Compound & Space group & Case & Functional & Volume [Å^3/atom] & measured \\
\hline
HfFe4Pd & F-43m, No. 216 & - & r2SCAN & 14 & - \\
In4Al2P3Sb3 & P3m1, No. 156 & -0.8% uniaxial strain along [11-20] & MACE-MPA-0 (machine-learned potential) & 29 & - \\
PdPtF6 & R-3, No. 148 & - & r2SCAN & 13 & volume = 13.11 Å³/atom (diffraction) \\
NiSe2 & P-3m1, No. 164 & -1.2% biaxial strain in the (0001) plane & vdW-DF-cx & 18 & unstrained NiSe2 (Pa-3): volume = 17.65 Å³/atom (diffraction) \\
PbSi7C2Ge6 & Imm2, No. 44 & +0.8% uniaxial strain along [001] & MACE-MPA-0 (machine-learned potential) & 20 & - \\
Ga4Al3Sb4As3 & R3m & - & MACE-MPA-0 (machine-learned potential) & 27 & - \\
CdHg2In3Sb3S3 & Cm & - & PBEsol & 30 & - \\
Ni9Cu2Ag & C2/m, No. 12 & - & r2SCAN & 11 & - \\
HfO2 & P42/nmc, No. 137 & -2.4% biaxial strain in the (100) plane & HISS & 11 & unstrained HfO2 (P21/c): volume = 11.53 Å³/atom (diffraction) \\
Ag2ScInS4 & I-4, No. 82 & - & PET-MAD-S 1.6 (machine-learned potential) & 24 & - \\
YHf2Al6 & P6/mmm, No. 191 & - & r2SCAN+SOC & 18 & - \\
Si5Ge & P3m1, No. 156 & - & LDA & 20 & - \\